First-principles data

| Formula | Space group | Case | Theory | Remark | Result | experiment |
|---|---|---|---|---|---|---|
| hexagonal GaTe | P63/mmc, No. 194 | - | DD-PBE0 | - | theoretical max. energy gap near E_F 0.861 eV; theoretical E_gap (HOMO-LUMO) 0.861 eV | GaTe (P63/mmc): smallest direct gap = 1.45 eV (film, optical transmission) |
| hexagonal InGaO3 | P63/mmc, No. 194 | palladium atom occupying an indium lattice site, 1 in every 8 substituted | HSE06 | doubtful | theoretical max. energy gap near E_F 1.986 eV | undoped InGaO3 (β-Ga2O3 type, C2/m): band gap = 3.3 eV (approximate) |
| CuBS2 | I-42d, No. 122 | rhenium atom occupying a copper lattice site, with 10% rhenium | sX-LDA | - | theoretical max. energy gap near E_F 1.136 eV; theoretical E_gap (HOMO-LUMO) 1.136 eV; cell spin magnetic moment 2 Bohr magnetons | undoped CuBS2 (I-42d): band gap = 3.61 eV (powder, UV-Vis diffuse reflectance) |
| Na3Ca3AlP4 | P63mc, No. 186 | neutral calcium vacancy, supercell of 44 atoms | LDA | - | theoretical max. energy gap near E_F 1.096 eV; theoretical E_gap (HOMO-LUMO) 0.000 eV | - |
| half-Heusler ZrPdGe | - | scandium atom occupying a zirconium lattice site, 1 in every 8 substituted | HSE06 | - | theoretical max. energy gap near E_F 0.793 eV; theoretical E_gap (HOMO-LUMO) 0.000 eV | - |
| scheelite-type CaMoO4 | - | - | GW (G0W0@HSE06) | - | theoretical max. energy gap near E_F 6.149 eV; theoretical E_gap (HOMO-LUMO) 6.149 eV | band gap = 3.87 eV (powder, optical band gap) |
| Tl2ZrSe3 | P21/m, No. 11 | neutral selenium vacancy (3-fold site), supercell of 24 atoms | OFR2 | - | theoretical max. energy gap near E_F 1.022 eV; theoretical E_gap (HOMO-LUMO) 0.110 eV | - |
| NaLiSn2Br6 | R3, No. 146 | bismuth atom occupying a tin lattice site (site 1 of 2), 1 in every 6 substituted | RS-DDH | doubtful: the run may have ended in a false, metastable or unconverged electronic or spin state | theoretical max. energy gap near E_F 2.041 eV | - |